Simulation summary

With LDA, we obtain for the (10-10) face of trigonal In6PN5 (No. 157) (d_slab = 16.4 Å) a theoretical smallest direct gap of 0.259 eV. Calculations on a Nb(Ti) center in monoclinic TiSi3O8 (No. 10) (sublattice concentration 1/4) with PBEsol yield a lattice constant a of 4.312 Å, a lattice constant b of 2.730 Å, a lattice constant c of 8.698 Å, a mean distance from the doped site to its 6 nearest neighbours of 1.968 Å and a change in volume per atom of 0.854 %. Calculations on rhombohedral AgZn (No. 166) with PBEsol yield a volume of 15.3 Å³ per atom. As measured, AgZn (Pm-3m) has a volume of 15.72 Å³/atom (diffraction). With PET-OMat-S (machine-learned potential), we obtain for SbAs (R3m) a highest zone-centre vibration of the computed cell of 205.5 cm⁻¹. With r²SCAN+rVV10, we obtain for the (110) surface of HfTiGe2Si2 (F222) (8.6 Å film) a work function of 4.19 eV. Calculations on the (10-10) face of hexagonal MoN (No. 194) (d_slab = 7.4 Å) with PBEsol yield a surface energy of 2.36 J/m². Calculations on a S(i)^0 center in tetragonal Cu2ZnSnS4 (No. 121) (32-atom supercell, referenced to the pure elements) with MACE-MPA-0+D3(BJ) (machine-learned potential) yield a formation energy of 1.79 eV. Calculations on the (11-20) face of trigonal ordered Mg0.5Cd0.5S0.5Se0.5 (No. 156) (d_slab = 6.3 Å) with BLYP (remark: doubtful: it includes the strain energy of another functional's geometry) yield a surface energy of 0.34 J/m². With r2SCAN, we obtain for a Pb(Sn) center in hexagonal ordered Si0.5Sn0.5 (No. 187) (Pb doping level: 5.56%) a lattice constant a of 4.241 Å, a lattice constant c of 6.996 Å, a mean distance from the doped site to its 4 nearest neighbours of 2.713 Å and a change in volume per atom of 0.429 %. With HSEsol, we obtain for the (100) surface of TiSiO4 (Cmmm) (9.4 Å film) a theoretical smallest direct gap of 2.170 eV. Calculations on the (110) surface of IrPd (P4/mmm) (7.8 Å film) with PBE yield a density of states within about 0.2 eV of the Fermi level of 1.420 states/eV per atom. With PBE, we obtain for a Sn(Mo)^0 center in rhombohedral Ti4Mo2AlSn (No. 166) (cell size N_atoms = 32) a mean outward shift of the defect site's first shell of neighbours of 0.063 Å and a largest shift of a host atom of 0.113 Å. Calculations on the (001) face of tetragonal WGe2 (No. 139) (d_slab = 16.4 Å) with r2SCAN yield a work function of 4.60 eV. With LDA, we obtain for monoclinic SnPtS4 (No. 10) a lowest optical phonon at the zone centre (negative if imaginary) of 103.5 cm⁻¹. With PBEsol, we obtain for the (110) face of cubic GeNiSi (No. 216) (d_slab = 5.9 Å) a work function of 4.90 eV. With HSE06@PBE, we obtain for the (100) face of orthorhombic ZrGe2SiO8 (No. 65) (d_slab = 9.3 Å) an electron affinity of 5.39 eV. Calculations on the (11-20) surface of LuF3 (P-3m1) (5.8 Å film) with HSE06@PBE yield a theoretical band gap of 9.16 eV. With PBEsol, we obtain for the (11-20) face of rhombohedral SnCSi6 (No. 160) (d_slab = 7.5 Å) a surface energy of 0.89 J/m². With PBEsol, we obtain for the (100) face of orthorhombic ordered Sn0.25Si0.75 (No. 31) (8.1 Å thick hydrogen-passivated film) a surface energy relative to the bulk and H2 molecules of 0.200 J/m². Calculations on Ge substituting for Al (site 2 of 2) in InGaAl2N4 (I-4) (1 in 8) with PBE yield a substitution energy of 3.58 eV. Calculations on a V(Au)^0 center (next to 3 Ag, 6 Au and 2 In) in trigonal Au3AgIn (No. 156) (cell size N_atoms = 30) with PBEsol yield a mean outward shift of the defect site's first shell of neighbours of -0.136 Å and a largest shift of a host atom of 0.513 Å. With PBE, we obtain for the (0001) face of α-quartz BeF2 (No. 152) (d_slab = 8.8 Å) a surface energy of 0.77 J/m². Calculations on rhombohedral CdSnF6 (No. 148) with PBE+D3(BJ) yield a theoretical widest gap near the Fermi level of 3.885 eV and a theoretical gap between filled and empty levels of 3.885 eV. With LDA, we obtain for a two-dimensional structure of trigonal Mg2H2O3 (No. 164) (3-layer slab) an ionization potential of 3.86 eV.